DFT results

When orthorhombic As2 B3 P1 (space group Imm2, #44) (+1.6% (100) biaxial strain) is calculated with GW (G0W0 from PBE), the theoretical band gap is 1.70 eV. We ran WC on tetragonal Al10 Rh1 Ti5 (space group P4mm, #99) and found that its theoretical band gap is 0.00 eV. When orthorhombic Al1 Ga1 Lu1 N3 (space group Imm2, #44) is calculated with r2SCAN+rVV10, the theoretical band gap is 2.43 eV. We ran HSE06 on trigonal ordered PbS0.5Se0.5 (space group P3m1, #156) and found that its theoretical band gap is 1.69 eV. Experimentally, PbS0.5Se0.5 (alloy, Fm-3m) has a band gap of 0.33 eV (300 K). When monoclinic ordered GeS0.5Te0.5 (space group Pm, #6) (-0.8% (100) biaxial strain) is calculated with PBE (remark: doubtful: the gap is so narrow that the bands may be crossed or inverted), the theoretical band gap is 0.12 eV. When 3R-niobium diselenide (space group R3m, #160) (-3% (0001) biaxial strain) is calculated with AM05, the theoretical band gap is 0.00 eV. Measurements on unstrained NbSe2 (P63/mmc) find a band gap of 0 eV (a metal, no gap). We ran B3LYP on monoclinic Bi1 Li1 O7 V2 (space group C2, #5) and found that its theoretical band gap is 3.91 eV. We ran HSE06 on monoclinic Ge7 Si5 (space group C2, #5) and found that its theoretical band gap is 1.31 eV. When tetragonal Cd1 O2 Pb1 (space group P4mm, #99) is calculated with PBE0@PBE, the theoretical band gap is 3.10 eV. We ran PBE on SiO2 (space group P6222) (+2.4% biaxial strain in the (10-10) plane) and found that its theoretical band gap is 5.29 eV. Experiment gives unstrained SiO2 (phase not stated) a band gap of 9.0 eV (300 K). When LuI2 (space group Fm-3m) is calculated with r2SCAN, the theoretical band gap is 0.00 eV. We ran HSE06@PBE on hexagonal ordered In0.5Ga0.5Se (space group P-6m2, #187) and found that its theoretical band gap is 1.13 eV. When MgCd2ZnSe4 (space group Imm2) is calculated with HSE06@PBE, the theoretical band gap is 1.88 eV. We ran PBEsol on trigonal Co1 Lu1 Se1 Te1 (space group P3m1, #156) (at the lattice parameters of ScCoTeSe) and found that its theoretical band gap is 0.00 eV. When orthorhombic Ba2 Bi2 Zn1 (space group Ibam, #72) (-3% (010) biaxial strain) is calculated with HSE06@PBE (remark: doubtful: the step to a band edge, which was taken from another method's bands, may not hold here), the theoretical band gap is 0.51 eV. We ran HSE06 on Cu2InAlSe4 (space group P-3m1) and found that its theoretical band gap is 1.56 eV. We ran mBJ on monoclinic ordered Ge1.5Si1.5N4 (space group Pm, #6) (shear strain of +4.5% between the [100] and [010] directions) and found that its theoretical band gap is 4.43 eV. We ran PBEsol on monoclinic ordered GeS0.375Se0.25Te0.375 (space group C2/m, #12) (external pressure of 6 GPa) and found that its theoretical band gap is 0.00 eV. When trigonal ordered In0.5Ga0.25Al0.25N (space group P3m1, #156) is calculated with WC, the theoretical band gap is 0.48 eV. When hexagonal Mo1 N2 Ti1 (space group P63/mmc, #194) (-1% (0001) biaxial strain) is calculated with PBE+rVV10L, the theoretical band gap is 0.00 eV. We ran HSE06@PBE on tetragonal Ga2 S2 Te1 (space group I41md, #109) and found that its theoretical band gap is 2.86 eV. We ran revPBE on TaNbP2 (space group C2) and found that its theoretical band gap is 0.00 eV. When tetragonal Mg1 Sn1 Te2 (space group P4/mmm, #123) is calculated with revPBE, the theoretical band gap is 0.00 eV. We ran PBEsol on cubic La2 Mg1 Tl1 (space group Fm-3m, #225) and found that its theoretical band gap is 0.00 eV.